DFT results

| Crystal | Space group | System | Functional | Remark | Result | observed |
|---|---|---|---|---|---|---|
| HfPtS4 | P2/m | - | PET-MAD-S 1.6+D3(BJ) (machine-learned potential) | - | formation energy per atom -1.1 eV atom⁻¹ | - |
| HfTiSe4 | - | sheet, +4% uniaxial strain along a shortest lattice vector, other dimensions held | DFT (r2SCAN) | - | conduction band minimum below the vacuum level 5.4 eV | - |
| ordered Ge0.5Si0.5O2 | Cmmm | -1.5% uniaxial strain along [100] | PET-MAD-S 1.6+D3(BJ) (machine-learned potential) | - | V/N 8 Å³ per atom | - |
| arsenic (As) | Pm-3m | - | PBE+D3(BJ) | - | V/N 20 Å³ per atom | As (R-3m): volume = 21.33 Å³/atom (78 K, diffraction) |
| CoCuF6Mn | P-31c | - | PBE+U | - | V/N 12 Å³ per atom | - |
| Li4O6SbV | C2 | - | DFT-PBE | - | formation energy per atom -2.0 eV atom⁻¹ | - |
| simple cubic bismuth | - | - | PET-OMAD-S (machine-learned potential) | - | V/N 33 Å³ per atom | Bi (R-3m): volume = 35.39 Å³/atom (diffraction) |
| O9Pb3SnTi2 | Cm | - | DFT-PBEsol | - | orientationally averaged effective hole mass (harmonic average) 0.611 m_e | - |
| Mo3Ta5 | R32 | - | DFT-PBEsol | - | density of states N(E) averaged over approximately EF ± 0.2 eV 1.065 states/eV per atom | - |
| Ni6TiSi2 | P-6 | at 9 GPa | DFT-PBEsol | - | density of states N(E) averaged over approximately EF ± 0.2 eV 0.347 states/eV per atom | - |
| CuLiO2 | C2/m | at 10 GPa | DFT-PBEsol | - | longest Li–neighbour distance in the first coordination sphere 2.039 angstrom; (V − V0)/V0 -9.896 % | - |
| CSi5 | P-6m2 | +1% biaxial strain in the (0001) plane | DFT (r2SCAN) | - | out-of-plane strain ε⊥ for the (0001) orientation -0.299 % | - |
| alpha-copper indium diselenide | - | +2.25% uniaxial strain along [110] | DFT-PBE | - | V/N 26 Å³ per atom | unstrained CuInSe2 (I-42d): volume = 24.26 Å³/atom (diffraction) |
| ordered Ta0.5Nb0.5C | P3m1 | on the lattice of TaNbN2 | DFT (r2SCAN) | - | mean distance to the closest neighbouring atom 2.043 angstrom; C-site bond length averaged over the 4 nearest neighbours 2.057 angstrom | - |
| La3YO6 | R-3 | - | DFT (LDA) | doubtful | orientationally averaged effective hole mass (harmonic average) 8.371 m_e | - |
| MoNbPt4W6 | Pm | +2% biaxial strain in the (010) plane | LAK | - | density of states N(E) averaged over approximately EF ± 0.4 eV 0.616 states/eV per atom | - |